Calculations on trigonal GeSiC in P3m1 (at 3 GPa) with DFT (PBEsol) (remark: without LO-TO splitting) yield a maximum zone-center phonon frequency (no LO-TO splitting) of 731 cm⁻¹. With HSE06 hybrid DFT, we obtain for tetragonal Y2IrAuC in P4/mmm a theoretical VBM–CBM gap of 0.00 eV. Calculations on rhombohedral ScSbFe2O6 in R3 (on the lattice of ScSbNi2O6) with HSE06 hybrid DFT yield a theoretical VBM–CBM gap of 0.00 eV. With r2SCAN0, we obtain for BeZnTe2 in Pmn21 (+2.4% uniaxial strain along [001]) a theoretical minimum vertical band gap of 3.639 eV. With DFT (PBEsol), we obtain for orthorhombic YInSe2 in Amm2 a lowest zone-center optical phonon frequency (negative if imaginary) of 38.79 cm⁻¹. Calculations on TaNO in I41md with r2SCAN-L yield a volume of 13.2 Å^3/atom. In the lab, TaNO (P21/c) shows a volume of 10.76 Å³/atom (diffraction). Calculations on cubic zirconium monophosphide with PET-OMAD-S (machine-learned potential) yield a Voigt–Reuss–Hill shear modulus of 59.21 GPa, an E_VRH of 155.5 GPa, a C11 of 332.3 GPa, a C12 of 41.66 GPa, a C44 of 29.12 GPa and a maximum zone-centre phonon frequency ω_max of the modelled cell of 347.6 cm⁻¹. Calculations on orthorhombic silicon disulfide (-0.75% uniaxial strain along [010]) with r2SCAN+D3(BJ) yield a theoretical VBM–CBM gap of 3.15 eV. With DFT (PBEsol), we obtain for NaBiF4 in P4/mmm a Voigt–Reuss–Hill shear modulus of 27.27 GPa, an E_VRH of 71.52 GPa, a C11 of 134.9 GPa, a C12 of 55.16 GPa and a C13 of 29.36 GPa. With r2SCAN meta-GGA, we obtain for trigonal Ga5In3As8 in P3m1 a lowest zone-center optical phonon frequency (negative if imaginary) of 26.19 cm⁻¹. Calculations on triclinic AgInSnTe3Se in P1 with DFT (PBEsol) (remark: without LO-TO splitting) yield a maximum zone-center phonon frequency (no LO-TO splitting) of 207 cm⁻¹. Calculations on Cu2HgGeS2Se2 in Fmm2 with r2SCAN meta-GGA yield a theoretical VBM–CBM gap of 0.21 eV.